MACE-MPA-0 (machine-learned potential) predicts that FeCo₄Pd₃ (I4/mmm, tetragonal) has a K0 of 181 GPa.
AM05 gives TaNbCo₄ (F4̄3m, cubic) (SL with (m, n) = (1, 1)) (remark: doubtful: it includes the strain energy of another functional's geometry) a formation energy of -0.3 eV atom⁻¹.
M06-SX gives Zr₂Ta₂SeSTe₆ (P3m1, trigonal) (SL with (m, n) = (1, 1)) a calculated bandgap of 0.0 eV.
In the lab, Au (Fm-3m) shows a shear modulus of 27 GPa. In the lab, Au (fcc, Fm-3m) shows a Young's modulus of 80 GPa (293 K). r²SCAN gives hcp Au (P63/mmc) a density of electronic states g(E) within roughly 0.4 eV on either side of the Fermi level of 0.278 states/eV per atom, a G_Hill of 23.17 GPa, a Hill Young's modulus EH of 66.13 GPa, an elastic modulus C11 of 190.3 GPa, an elastic modulus C12 of 146.8 GPa and an elastic modulus C13 of 123.3 GPa.